Computed values

* rock-salt BaS (Fm-3m), +1.5% biaxial strain in the (001) plane: DFT (r2SCAN) (remark: doubtful) electron effective mass 0.44 m_0
* Pb2SiGe3 (P3m1): PET-MAD-S 1.6 (machine-learned potential) lowest Γ-point phonon frequency excluding acoustic modes (imaginary reported as negative) 28.94 cm⁻¹
* alpha-Ti (P63/mmc), +2.4% biaxial strain in the (0001) plane: DFT (PBEsol) near-Fermi-level density of states (DOS, window half-width ≈ 0.2 eV) 1.085 states/eV per atom, total energy per atom referenced to zero strain 10.53 meV per atom, avg. in-plane stress (+ = tension) 4.675 GPa
* Ga4P2AsSb (Amm2): DFT (r2SCAN) (remark: without LO-TO splitting) highest optical phonon frequency at Γ 348 cm⁻¹
* KMgNiO6I (P312), +1.2% biaxial strain in the (0001) plane: DFT (r2SCAN) average volume per atom 15.4 Å3/atom
* PtNi6 intermetallic (C2/m), no spin: DFT (PBEsol) (remark: doubtful) near-Fermi-level density of states (DOS, window half-width ≈ 0.4 eV) 2.016 states/eV per atom
* AuIn2 intermetallic (Fm-3m): DFT (PBEsol) average volume per atom 23.3 Å3/atom [measured: volume = 22.91 Å³/atom (diffraction)]
* InGa2P2As (P3m1): MS2 average volume per atom 23.0 Å3/atom
* scandium aluminum nitride (Sc5AlN6) (C2/m), +1.6% biaxial strain in the (001) plane: PET-OMAD-S (machine-learned potential) total energy per atom referenced to zero strain 6.991 meV per atom, avg. in-plane stress (+ = tension) 6.316 GPa
* NaCl-type ErAs: TPSS (remark: not the ground state) near-Fermi-level density of states (DOS, window half-width ≈ 0.2 eV) 3.345 states/eV per atom, mean Fermi speed 0.512 10⁵ m/s, spin polarization ratio near the Fermi energy -95.35 %, largest atomic spin magnetic moment 2.687 μ_B
* alpha-MgH2 (P42/mnm), at 4 GPa: DFT (PBE) directionally averaged hole effective mass (harmonic mean) 0.978 m_0
* InScBN3 (Cm): PET-OMAD-S+D3(BJ) (machine-learned potential) formation energy -0.73 eV per atom